- BaMnO3 [R3m]: HSE06 computed Eg 3.33 eV
- AlGaIn4N6 [P3m1]: r2SCAN computed Eg 0.46 eV
- AlMgSi [P4/nmm], fixed NaAlSi cell: PBE computed Eg 0.00 eV
- GeSiN2O [Cm], (001) plane strained biaxially by -0.5%: HSE06@PBE computed Eg 5.21 eV
- ordered Pb3SnSe1.5Te2.5 [Amm2], under biaxial strain of +1% in the (001) plane, other dimensions fixed: PBEsol computed Eg 0.00 eV
- ordered MoSe1.5Te0.5 [P3m1], (0001) plane strained biaxially by +2.4%: GW (G₀W₀@LDA) computed Eg 0.70 eV [experiment: MoSe1.5Te0.5 (alloy, P63/mmc): optical gap = 1.42 eV (1 layer, photoluminescence peak)]
- SnSi3O8 [C2/m]: r2SCAN computed Eg 4.29 eV
- Sb2Se3, two-dimensional structure: HSE06@PBE computed Eg 0.98 eV
- PdAg4 [Ccce]: PBE computed Eg 0.00 eV
- rutile HfO2, (001) plane strained biaxially by +2.4%: HSE06@PBE computed Eg 5.59 eV [experiment: unstrained HfO2 (phase not stated): band gap = 5.6 eV]
- ordered Ge0.5Sn0.5SSe [P3m1]: PBE+D3(BJ) (remark: doubtful: the gap is so narrow that the bands may be crossed or inverted) computed Eg 0.10 eV
- ZnMoTa2 [Fm-3m]: PBEsol computed Eg 0.00 eV
- SnBr4 [P-43m]: GW (G₀W₀@PBE) computed Eg 4.10 eV
- ordered Ga0.25Al0.75N [P-43m], (001) plane strained biaxially by -2%: HSE06@PBE computed Eg 4.57 eV [experiment: Ga0.25Al0.75N (alloy, wurtzite, P63mc): band gap = 5.25 eV (film, 300 K, deep-UV photoluminescence)]
- GaP, (110) plane strained biaxially by +1%: revPBE computed Eg 1.58 eV [experiment: unstrained GaP (sphalerite, F-43m): band gap = 2.24 eV (298 K)]
- CdBa2B6O12 [R-3]: rev-vdW-DF2 computed Eg 4.45 eV [experiment: band gap = 4.59 eV (powder, UV-vis-NIR diffuse reflectance)]
- L10 CuNi [P4/mmm], +2% uniaxial strain along [100]: PBE computed Eg 0.00 eV
- InB5P2Sb4 [P3m1]: PBEsol computed Eg 0.00 eV
- GaBP2 [P-4m2]: PBE computed Eg 0.37 eV
- ZrSiO4 [P21]: HSE06@PBE computed Eg 6.45 eV [experiment: ZrSiO4 (I41/amd): band gap = 7.1 eV (estimate from synchrotron-excited luminescence spectra)]
- Al4MoTi [Amm2], (010) plane strained biaxially by -1%: PBEsol computed Eg 0.00 eV
- Bi2BrICl4, sheet: HSE06@PBE computed Eg 3.88 eV
- ScFe6Sn6 [P6/mmm]: PBEsol computed Eg 0.00 eV
- ordered Ga0.5Al1.5O3 [Pm], (001) plane strained biaxially by +1.6%: GLLB-SC computed Eg 5.74 eV [experiment: Ga0.5Al1.5O3 (alloy, R-3c): band gap = 7.88 eV (film, XPS energy-loss onset)]